Within HSE06, Al2In (space group C2/m) (remark: doubtful: it relaxed to a cell whose proportions differ from the given one's by over 8%) is found to have a calculated energy gap of 0.00 eV.
Within PBEsol, TaPt (space group P4/mmm) is found to have an electronic DOS in a window of about ±0.2 eV centered on the Fermi energy of 0.540 states/eV per atom, an average electron speed at the Fermi level of 6.586 10⁵ m/s, a G_VRH of 129.9 GPa, a Hill Young's modulus E_H of 336.3 GPa, an elastic tensor component C11 of 503.0 GPa and an elastic tensor component C12 of 108.4 GPa.
zinc-blende CdS (space group F-43m) was studied in MACE-MPA-0 (machine-learned potential), where its cell volume per atom equals 26.3 Å³ per atom. In the lab, it shows a volume of 24.81 Å³/atom (diffraction).
Within PBEsol, ScYSe2 (space group R3m) is found to have an E_f of -1.78 eV atom⁻¹.
Within MACE-MPA-0+D3(BJ) (machine-learned potential), TiZr2S3Se3 (space group P3m1) is found to have an elastic tensor component C44 of 7.10 GPa and a Voigt-Reuss-Hill Poisson ratio ν_VRH of 0.281.
Within r²SCAN, Al8NP7 (space group P-4m2) is found to have a frequency of the lowest Γ-point optical mode (negative values denote imaginary frequencies) of 133.1 cm⁻¹, an average lattice thermal conductivity at 300 K of 52.87 W/m·K, a phonon thermal conductivity perpendicular to the c-axis at 300 K of 53.16 W/m·K, a κ_L along the c axis at 300 K of 52.27 W/m·K and an isotropic average of the lattice thermal conductivity tensor at 300 K in the absence of isotopic disorder of 52.87 W/m·K.
C2GeSi5 (space group P3m1) was studied in HSE06, where its E_f equals 0.33 eV atom⁻¹.
ZnMnNiY (space group R3m) was studied in HSE06, where its electronic DOS in a window of about ±0.2 eV centered on the Fermi energy equals 0.440 states/eV per atom, its spin polarization ratio near the Fermi energy equals 9.29 % and its highest spin magnetic moment among all atomic sites equals 4.261 μB.
TaHf2Se4Te2 (space group P3m1) (+0.5% [1-100] uniaxial strain) was studied in r2SCAN+D3(BJ), where its electronic DOS in a window of about ±0.2 eV centered on the Fermi energy equals 0.351 states/eV per atom, its E(ε) − E(0) equals 0.207 meV per atom and its applied uniaxial stress (σ > 0 for tension) equals 0.510 GPa.
ScTl2InCl6 (space group R3) was studied in AM05, where its calculated minimum direct band gap equals 2.892 eV.
AuCaSb (space group P63mc) was studied in HSE06 (remark: doubtful: it includes the strain energy of another functional's geometry), where its E_f equals -0.88 eV atom⁻¹.
CuCs5SbAs (space group R3m) was studied in HSE06, where its E_f equals -0.38 eV atom⁻¹.
Al2Ga3InP2As4 (space group P1) was studied in PBEsol, where its empirically predicted hardness H_V equals 6.167 GPa, its polycrystalline longitudinal elastic wave velocity v_l equals 5.293 km/s, its polycrystalline shear wave velocity equals 3.007 km/s and its elastic Debye temperature θ_D equals 351.7 K.
Ni2Ir2GeSi (space group P4mm) was studied in HSE06, where its E_f equals -0.38 eV atom⁻¹.
OsMn2Si (space group Pmmm) (+1.2% (100) biaxial strain) was studied in MACE-MPA-0 (machine-learned potential) (remark: without LO-TO splitting), where its ω_max(Γ) equals 304 cm⁻¹.
TaTe4 (space group P4/mcc) was studied in vdW-DF3-opt1, where its cell volume per atom equals 29.0 Å³ per atom. In experiments on TaTe4 (P4cc), the volume is 28.89 Å³/atom (diffraction).
GeGa2O4 (space group Ama2) (-2% biaxial strain in the (010) plane) was studied in HSE06+BSE, where its binding energy E_b of the lowest-energy direct exciton equals 0.639 eV, its excitation energy of the lowest-lying bright excitonic state equals 4.047 eV and its n(589 nm) with excitonic effects equals 2.101.
InCo3Mg2 (space group Cmmm) was studied in PBEsol+DMFT, where its maximum PM-phase persistent d-shell moment equals 0.413 μB, its highest instantaneous on-site magnetic moment of the d electrons equals 1.386 μB and its quasiparticle mass renormalisation equals 1.871.
Within mTASK, P (space group P2/m) is found to have a calculated energy gap of 0.63 eV. In the lab, P (black phosphorus (orthorhombic), Cmce) shows a band gap of 0.33 eV (4.4 K, scanning tunneling spectroscopy).
Within HISS+SOC, GaZn3La (space group I4mm) is found to have a cell volume per atom of 19.7 Å³ per atom.
MgTe (space group R-3m) (+1% biaxial strain in the (0001) plane) was studied in LDA, where its frequency of the lowest Γ-point optical mode (negative values denote imaginary frequencies) equals 63.54 cm⁻¹.
Tl4SiGe3P4 (space group Cm) (with the lattice vectors of Al4SiGe3P4) was studied in r²SCAN, where its nearest-neighbor distance averaged over all atoms equals 2.346 Å and its average distance from the Tl site to its 4 nearest neighbors equals 2.454 Å.
Within TASK, rhombohedral NbKO3 (space group R3m) (+4.5% [11-20] uniaxial strain) is found to have a calculated energy gap of 3.20 eV.
VSe2 (space group P63/mmc) (on the lattice of VS2) was studied in r2SCAN-L, where its electronic DOS in a window of about ±0.2 eV centered on the Fermi energy equals 0.269 states/eV per atom, its spin polarization ratio near the Fermi energy equals -21.51 % and its highest spin magnetic moment among all atomic sites equals 0.868 μB.
Within r²SCAN, SnAg2MgS4 (space group I-42m) is found to have an E_f of -0.67 eV atom⁻¹.
HfTa4 (space group C2/m) was studied in r²SCAN, where its electronic DOS in a window of about ±0.2 eV centered on the Fermi energy equals 1.412 states/eV per atom.
Within optB86b-vdW, SnSc2O2 (space group I4/mmm) is found to have an electronic DOS in a window of about ±0.4 eV centered on the Fermi energy of 0.161 states/eV per atom.
Within HSE06, WO3 (space group Pbcn) (at 9 GPa) (remark: without LO-TO splitting) is found to have an ω_max(Γ) of 1125 cm⁻¹.
AlRuMg (space group Pmmm) was studied in PBEsol, where its frequency of the lowest Γ-point optical mode (negative values denote imaginary frequencies) equals 158.1 cm⁻¹.
W2N (space group P63/mmc) (+4.5% (10-10) biaxial strain) was studied in PBEsol, where its cell volume per atom equals 12.5 Å³ per atom.
AlNi7 (space group I4/mmm) (-1.5% (100) biaxial strain) was studied in EAM (force field), where its E(ε) − E(0) equals 2.656 meV per atom and its direction-averaged in-plane stress σ_ip (positive for tension) equals -2.582 GPa.
VSrO2 (space group R-3m) was studied in HSE06 (remark: not the ground state; without LO-TO splitting), where its ω_max(Γ) equals 458 cm⁻¹.